Calculated properties

When O replacing F (O_{F}) (site 1 of 3) in monoclinic SnF3 (space group C2/c) (1 in 36) is calculated with HSE06 hybrid DFT, the calculated ε(lowest unoccupied) − ε(highest occupied) is 1.391 eV, the net spin magnetisation per cell is 1 μ_B and the largest on-site spin moment is 0.444 μ_B.

We ran DFT (PBEsol) on triclinic Ta8Ag3Au (space group P1) (remark: doubtful: it relaxed to a cell whose proportions differ from the given one's by over 8%) and found that its calculated Eg is 0.0 eV.

We ran DFT-LDA on orthorhombic UWB4 (space group Cmmm) (remark: doubtful) and found that its heat of formation is -0.5 eV per atom.

When Co replacing Ag (Co_{Ag}) in chalcopyrite AGSe (space group I-42d) (1 in 8) is calculated with DFT (PBEsol), the net spin magnetisation per cell is 2.074 μ_B and the largest on-site spin moment is 1.732 μ_B.

When Ir substituting for Co in TaCoCuAl (space group P4mm) (1 in 8) is calculated with SevenNet-l3i5 (machine-learned potential), the ΔE_sub is -0.7 eV.

We ran HSE06 hybrid DFT on monoclinic La2Ru2Ga (space group C2/c) and found that its atomic volume is 22 Å^3/atom.

We ran vdW-DF-C09 on Ni substituting for Cr in Ca2CrTaO6 (space group C2/m) (1 in 4) (remark: not the ground state) and found that its net spin magnetisation per cell is 10 μ_B and its largest on-site spin moment is 2.482 μ_B.

We ran DFT (PBEsol) on vanadium replacing Sc (13-fold site) in tetragonal Sc5P4O (space group I4) (1 in 15) and found that its ΔE_sub is 2.5 eV.

We ran SG4 on Nb4Ni3Pt (space group Fmm2) and found that its density of states within about 0.4 eV of the Fermi energy is 0.980 states/eV per atom.

When a neutral C vacancy (site 2 of 3) in CrHfCN (space group P3m1) (48-atom cell, from the pure elements) is calculated with r2SCAN meta-GGA, the ΔEf is 1.8 eV.

When hexagonal Ba2LaAg6(10-10) surface (space group P6/mmm) (7.2 Å film) is calculated with r2SCAN meta-GGA, the surface energy σ is 0.7 J/m².

We ran r2SCAN meta-GGA on Sn substituting for Bi in CsLiTlBi (space group R3m) (1 in 8) and found that its ΔE_sub is 1.0 eV.

When Y replacing Lu (Y_{Lu}) in hexagonal LuCo3B2 (space group P6/mmm) (1 in 6) is calculated with DFT (PBEsol), the ΔE_sub is 0.2 eV.

When rhombohedral MgCoO3 (space group R-3) is calculated with PBEsol+DMFT, the maximum dynamically screened moment of a d shell in the paramagnetic state is 0.969 μ_B and the maximum equal-time d-shell moment is 1.544 μ_B.

When orthorhombic MgCdZnSe3 (space group Imm2) is calculated with DFT (PBEsol) (remark: without LO-TO splitting), the highest phonon wavenumber at q = 0 (without LO–TO splitting) is 305 cm-1.

When tetragonal La2Sb (space group P4/nmm) is calculated with r2SCAN meta-GGA, the heat of formation is -1.0 eV per atom. Experiment gives La2Sb (I4/mmm) a formation enthalpy of -293.8 kJ/mol (300 K, direct-reaction isoperibol calorimetry).

When trigonal ScGeSb3Te7 (space group P3m1) is calculated with r2SCAN meta-GGA, the calculated widest gap in the density of states around EF is 0.390 eV and the calculated ε(lowest unoccupied) − ε(highest occupied) is 0.390 eV.

We ran DFT (PBEsol) on a (100) film of Pd2Au2Bi (about 14 Å thick (on the ordered crystal's own axes), with Pt for the outermost Au) and found that its nearest-neighbor distance averaged over all atoms is 2.687 angstrom, its vertical distance between the top and bottom atoms is 13.00 angstrom and its first-neighbor distance from a substitutional site to the film's host atoms is 2.656 angstrom.

When fergusonite yttrium niobate is calculated with HSE06 hybrid DFT, the calculated widest gap in the density of states around EF is 5.280 eV and the calculated ε(lowest unoccupied) − ε(highest occupied) is 5.280 eV. Experiment gives it a band gap of 4.56 eV (monoclinic fergusonite, powder, 300 K, diffuse reflectance).

We ran r2SCAN meta-GGA on a neutral O vacancy in LaPtAlO6 (space group P312) (27-atom cell) and found that its density of states within about 0.4 eV of the Fermi energy is 0.581 states/eV per atom.

We ran HISS on tetragonal Nb4NiP(101) surface (space group P4/mcc) (7.7 Å film) (remark: doubtful: it includes the strain energy of another functional's geometry) and found that its surface energy σ is 2.6 J/m².

When monoclinic TaV3CrRh (space group Pm) is calculated with HSE06 hybrid DFT, the atomic volume is 14 Å^3/atom.

When a neutral H interstitial in TiTaMo2 (space group P4mm) (32-atom cell, from the pure elements) is calculated with BEEF-vdW (remark: doubtful: it includes the strain energy of another functional's geometry), the ΔEf is -0.3 eV.

We ran DFT (PBEsol) on monoclinic Ag2Al2Se3S (space group C2) and found that its polycrystalline transverse sound velocity is 1.878 km/s, its θD from the mean sound velocity is 220.3 K and its hole eff. mass (directional harmonic avg.) is 0.419 mₑ.